DFT results

Q: What does PBE0 give for BaSr2Zr2Nb2O12 (R3m) (remark: doubtful: it includes the strain energy of another functional's geometry)?
A: The ΔH_mix relative to Sr3Zr2Nb2O12 (R-3m) and Ba3Zr2Nb2O12 (R-3m) is -1.722 meV/atom.

When NiAl (Pm-3m) is measured, the work function is 4.8 eV (single crystal, (110) face).
Task: estimate the PBE result for a (11-20) slab of rhombohedral NiAl (R-3m) (6.8 Å thick layer).
Answer: WF 4.2 eV